DFT results

Within DD-RSH-CAM, Be₂SSe (I4̄2d, No. 122) (under biaxial strain of -3% in the (100) plane, other dimensions fixed) is found to have a computed smallest valence-to-conduction band gap at the same k-point of 3.812 eV.
21H-silicon carbide (P3m1, No. 156) (under biaxial strain of +3% in the (0001) plane, other dimensions fixed) was studied in DFT (r2SCAN), where its computed smallest valence-to-conduction band gap at the same k-point equals 3.072 eV. Experimentally, unstrained SiC (3C, F-43m) has a smallest direct gap of 6.0 eV (298 K).
CuScSe2 (P3m1) was studied in HSEsol, where its computed smallest valence-to-conduction band gap at the same k-point equals 2.239 eV and its mh* (harmonic average over directions) equals 0.403 m_0.
Within HSE06+D3, C₆H₆INO (P2₁, No. 4) is found to have a computed smallest valence-to-conduction band gap at the same k-point of 4.648 eV.
Within r2SCAN0, 2H-silver aluminate (+2.25% shear, axes [0001] and [112̄0]) is found to have a computed smallest valence-to-conduction band gap at the same k-point of 5.276 eV.
C2H8FN4O4P (Cc) (at 4.5 GPa) was studied in DFT (LDA), where its computed smallest valence-to-conduction band gap at the same k-point equals 4.861 eV.
Within DFT (LDA), CsKInBi (R3m) (at 2 GPa) is found to have a computed smallest valence-to-conduction band gap at the same k-point of 0.770 eV.
Within r2SCAN+rVV10, indium aluminum phosphide (InAl₃P₄) (P3m1, No. 156) is found to have a computed smallest valence-to-conduction band gap at the same k-point of 2.163 eV.
Within PBE0@PBE, cesium lanthanum tin oxide (CsLaSn₂O₆) (P4/mmm, No. 123) (-1% axial strain in the [001] direction) is found to have a computed smallest valence-to-conduction band gap at the same k-point of 3.747 eV.
Within DD-PBE0, CsRb₃P₂F₁₀ (Pmm2, No. 25) is found to have a computed smallest valence-to-conduction band gap at the same k-point of 8.570 eV.
Within LC-ωPBE, PbGeAs₂O₈ (C2/m, No. 12) is found to have a computed smallest valence-to-conduction band gap at the same k-point of 10.44 eV.
NaAgBaFeV₂O₈ (P3m1, No. 156) was studied in hybrid DFT (HSE06), where its computed smallest valence-to-conduction band gap at the same k-point equals 2.789 eV.
Within hybrid DFT (HSE06), beta-TaNO (P21/c) (+2.25% shear strain between [001] and [010]) is found to have a computed smallest valence-to-conduction band gap at the same k-point of 3.365 eV, a ΔE vs. the undeformed cell of 2.012 meV/atom and a shear stress of 2.695 GPa. Experimentally, unstrained TaNO (P21/c) has a smallest direct gap of 2.67 eV (powder, optical).
CH₄N₂Se (Pnma, No. 62) (cell parameters taken from CH₄N₂S) was studied in rVV10, where its computed smallest valence-to-conduction band gap at the same k-point equals 2.632 eV.
MgSc2SnO6 (P-3m1) was studied in rev-vdW-DF2, where its computed smallest valence-to-conduction band gap at the same k-point equals 0.621 eV.
HgAlBr4 (P-1) was studied in DD-r2SCANH, where its computed smallest valence-to-conduction band gap at the same k-point equals 4.391 eV.
iodine azide (Cmc2₁, No. 36) (at a pressure of 4 GPa) was studied in DFT (LDA), where its computed smallest valence-to-conduction band gap at the same k-point equals 0.983 eV.
CdGa₄P₄S (R3m, No. 160) (under biaxial strain of +1.5% in the (101̄0) plane, other dimensions fixed) was studied in hybrid DFT (HSE06), where its computed smallest valence-to-conduction band gap at the same k-point equals 2.130 eV, its ΔE vs. the undeformed cell equals 5.097 meV/atom and its mean in-plane stress σ∥ (positive = tensile) equals 2.800 GPa.
In₃Al₂PSb₄ (Cm, No. 8) (+3% shear, axes [010] and [001]) was studied in DD-RSH-CAM, where its computed smallest valence-to-conduction band gap at the same k-point equals 0.756 eV.
yttrium scandate (Pmn2₁, No. 31) was studied in r2SCANh, where its computed smallest valence-to-conduction band gap at the same k-point equals 3.634 eV.
Within DFT (PBEsol), SnSi₃O₈ (Immm, No. 71) (-0.75% axial strain in the [100] direction) is found to have a computed smallest valence-to-conduction band gap at the same k-point of 3.601 eV.
Within HSE06@PBE, MgPbSSe (P-6m2) (+1.6% biaxial strain in the (0001) plane, other dimensions held) is found to have a computed smallest valence-to-conduction band gap at the same k-point of 1.383 eV.
Within HISS, SC16 GaAs (Pa-3) (+2% uniaxial strain along [110], other dimensions held) is found to have a computed smallest valence-to-conduction band gap at the same k-point of 0.238 eV, a ΔE vs. the undeformed cell of 3.994 meV/atom and a uniaxial tensile stress (negative in compression) of 2.983 GPa. As measured, unstrained GaAs (F-43m) has a band gap of 1.4 eV (300 K).
Within r2SCAN+D4, C₄H₁₁NO₂Te (Pmn2₁, No. 31) (at a pressure of 3 GPa) is found to have a computed smallest valence-to-conduction band gap at the same k-point of 2.892 eV.